Calculations on Ag2BiGaS4 (space group I-4) with r²SCAN+D3(BJ) (remark: doubtful) yield a conduction-band effective mass of 0.72 m_0. Calculations on cubic perovskite BaMoO3 (space group Pm-3m) (-3% uniaxial strain along [111]) with PET-OMAD-S (machine-learned potential) (remark: without LO-TO splitting) yield a highest Γ-point phonon frequency of 562 cm⁻¹. Calculations on Sr2MgSb2 (space group Cmc2_1) with DFT (LDA) (remark: doubtful: it includes the strain energy of another functional's geometry) yield a heat of formation of -0.96 eV/atom. With rVV10, we obtain for GeIBr2 (space group C2/m) a frequency of the lowest Γ-point optical mode (negative values denote imaginary frequencies) of 18.50 cm⁻¹. With HSE06+D3, we obtain for alpha-O (space group C2/m) (at 3 GPa) a net magnetic moment μ of 1.00 Bohr magnetons per atom. Calculations on Au2InAlTe4 (space group I-4) with PET-OMat-S+D3(BJ) (machine-learned potential) yield a heat of formation of -0.17 eV/atom. Calculations on GaAsS3Se (space group P1) with DFT (LDA) (remark: doubtful) yield a directionally averaged hole effective mass (harmonic mean) of 0.907 m_0. Calculations on BTeF (space group Amm2) with HSE06+D3 yield a computed band-gap energy of 2.14 eV. With DFT-PBEsol, we obtain for LuMoN3 (space group Ama2) (remark: without LO-TO splitting) a highest Γ-point phonon frequency of 907 cm⁻¹. Calculations on InGa5P3Bi3 (space group P3m1) with DFT-PBEsol yield an electronic DOS in a window of about ±0.4 eV centered on the Fermi energy of 0.208 states/eV per atom. With SG4, we obtain for Ca2RuZn3 (space group R-3m) a heat of formation of -0.19 eV/atom. Calculations on MgS (space group P42/mnm) (on the lattice of MgSe) with DSH yield a computed band-gap energy of 4.78 eV. Experimentally, AlNbO4 (C2/m) has a static permittivity of 12 (ceramic, at microwave frequency). Calculations on AlNbO4 (space group I-4m2) (started as I-4m2) with DFT-PBEsol yield a total (electronic + ionic) dielectric constant of 23.0. Measurements on NbS2 (phase not stated) find a band gap of 0 eV (a metal, no gap). With SCAN+rVV10, we obtain for NbS2 (niobium(IV) sulfide) (space group P6_3/mmc) a computed band-gap energy of 0.00 eV. Calculations on half-Heusler ZrCoAs (under biaxial strain of +2.4% in the (001) plane) with DFT-HSE06 yield a frequency of the lowest Γ-point optical mode (negative values denote imaginary frequencies) of 202.4 cm⁻¹. Measurements on unstrained Ba3SrTa2O9 (P63/mmc) find a volume of 16.34 Å³/atom (diffraction). With DFT-r2SCAN, we obtain for Ba3SrTa2O9 (space group P-3m1) (under biaxial strain of -2% in the (0001) plane) an atomic volume of 15.3 Å^3/atom. Calculations on WNi2 (space group P6/mmm) with DFT-HSE06 yield a frequency of the lowest Γ-point optical mode (negative values denote imaginary frequencies) of 69.48 cm⁻¹. Calculations on YPt5Te (space group P4/mmm) with DFT-PBEsol yield an intrinsic resistivity at 300 K of 29.4 μΩ cm. With DFT (LDA), we obtain for Y6AlGaCN (space group F-43m) an atomic volume of 21.0 Å^3/atom. With DFT-PBEsol, we obtain for SrZn2AlSi (space group Imm2) an electronic DOS in a window of about ±0.2 eV centered on the Fermi energy of 0.216 states/eV per atom, a Hill-averaged shear modulus G_H of 54.51 GPa, an E_VRH of 129.2 GPa, an intraband plasma frequency ω_p (isotropic average) of 4.408 eV, a directionally averaged resistivity–mean free path product of 22.04 10⁻¹⁶ Ω m² and a ν (Hill average) of 0.185. Calculations on BaZrF6 (space group Fm-3m) with DFT-r2SCAN (remark: without LO-TO splitting) yield a highest Γ-point phonon frequency of 609 cm⁻¹. With EAM (force field), we obtain for NiCuAl2 (space group Fm-3m) a c11 of 57.94 GPa, a c12 of 66.11 GPa and a c44 of 55.95 GPa. Calculations on Na2AlGaS4 (space group I-42m) (on the lattice of Na2AlGaSe4) with DFT-r2SCAN yield a computed band-gap energy of 3.01 eV. With DFT-r2SCAN, we obtain for Sc7GaN8 (space group Cmmm) (remark: without LO-TO splitting) a highest Γ-point phonon frequency of 663 cm⁻¹.